When the Pd<sub>Co</sub> defect (site 2 of 2) in tetragonal Al<sub>5</sub>Co<sub>4</sub>Ti [#123] (1 of 16 replaced) is calculated with DFT (r2SCAN) (remark: doubtful: two programs disagree under PBEsol), the lattice parameter c is 15.51 Å.
When the Pb<sub>Ga</sub> defect (site 2 of 2) in γ-gallium selenide [#160] (1 of 14 replaced) is calculated with r²SCAN+D3(BJ) (remark: doubtful), the lattice parameter c is 24.23 Å.
When the Bi<sub>Te</sub> defect in trigonal InGeTe<sub>3</sub> [#162] (with 16.7% bismuth) is calculated with r²SCAN+D3(BJ), the lattice parameter c is 7.268 Å, the mean shortest interatomic distance from the doping site is 2.727 Å and the relative change in volume per atom is -0.669 %.
We ran DFT (r2SCAN) on the Mg<sub>Au</sub> defect in rhombohedral Au<sub>3</sub>K<sub>3</sub>As<sub>2</sub> [#166] (1 of 12 replaced) and found that its lattice parameter c is 20.56 Å, its average distance from the impurity site to the 2 nearest atoms is 2.568 Å and its relative change in volume per atom is 0.003 %.
When the P<sub>O</sub> defect (site 1 of 3) in tetragonal ZnMg<sub>5</sub>O<sub>6</sub> [#115] (1 of 12 replaced) is calculated with hybrid DFT (HSE06), the lattice parameter c is 5.625 Å, the average distance from the impurity site to the 4 nearest atoms is 2.383 Å and the relative change in volume per atom is 6.451 %.
When tetragonal potassium tetrabromoplatinate(II) [#123] is calculated with DFT (PBEsol) (remark: doubtful), the lattice parameter c is 4.338 Å. As measured, K2PtBr4 (P4/mmm) has a = 7.35, c = 4.326 Å (cell quoted from ICSD 6063).
When the P<sub>Al</sub> defect in rhombohedral perovskite lanthanum aluminate (with 25% phosphorus) is calculated with DFT (r2SCAN), the lattice parameter c is 13.79 Å, the average distance from the impurity site to the 6 nearest atoms is 2.136 Å and the relative change in volume per atom is 10.18 %.
When PbHf2ZrO7 [P21/m] is calculated with DFT (r2SCAN) (remark: doubtful: two programs disagree under PBEsol), the lattice parameter c is 11.52 Å.
We ran DFT (r2SCAN) on the As<sub>S</sub> defect (next to 2 Cd and 2 Zn) in tetragonal ordered Cd<sub>0.25</sub>Zn<sub>0.75</sub>S [#115] (with 25% arsenic) and found that its lattice parameter c is 11.82 Å, its average distance from the impurity site to the 4 nearest atoms is 2.554 Å and its relative change in volume per atom is 2.348 %.
We ran DFT (r2SCAN) on orthorhombic Ag<sub>3</sub>KF<sub>6</sub> [#65] (remark: doubtful) and found that its lattice parameter c is 3.590 Å.
We ran DFT (r2SCAN) on the As<sub>Si</sub> defect (next to 2 C) in tetragonal Si<sub>4</sub>C [#141] (1 of 40 replaced) and found that its lattice parameter c is 25.43 Å and its relative change in volume per atom is 0.533 %.
We ran DFT (r2SCAN) on the Hg<sub>Ga</sub> defect (11-fold site) in tetragonal Ga<sub>5</sub>IrTi [#123] (1 of 20 replaced) (remark: doubtful: the cells may differ in a second way, such as a distortion that only some of them made, so their differences needn't come from the stated change) and found that its lattice parameter c is 6.367 Å.
We ran hybrid DFT (HSE06) on the Ca<sub>Pt</sub> defect (site 3 of 3) in tetragonal platinum(II) sulfide [#84] (with 12.5% calcium) and found that its lattice parameter c is 6.745 Å, its average distance from the impurity site to the 4 nearest atoms is 2.676 Å and its relative change in volume per atom is 6.226 %.
When monoclinic CeBaI<sub>4</sub> [#15] is calculated with DFT (PBEsol) (remark: doubtful), the lattice parameter c is 7.299 Å. When it is measured, c = 7.352 Å (single crystal, single-crystal X-ray diffraction, on the paper's own axes).
When the Ge<sub>Hg</sub> defect in hexagonal mercuric oxide (1 of 12 replaced) is calculated with r²SCAN+rVV10, the lattice parameter c is 8.560 Å, the average distance from the impurity site to the 2 nearest atoms is 1.772 Å and the relative change in volume per atom is -3.174 %.
We ran DFT (r2SCAN) on the Sn<sub>Bi</sub> defect in tetragonal Ga<sub>2</sub>SbBi [#115] (1 of 8 replaced) (remark: doubtful) and found that its lattice parameter c is 6.281 Å.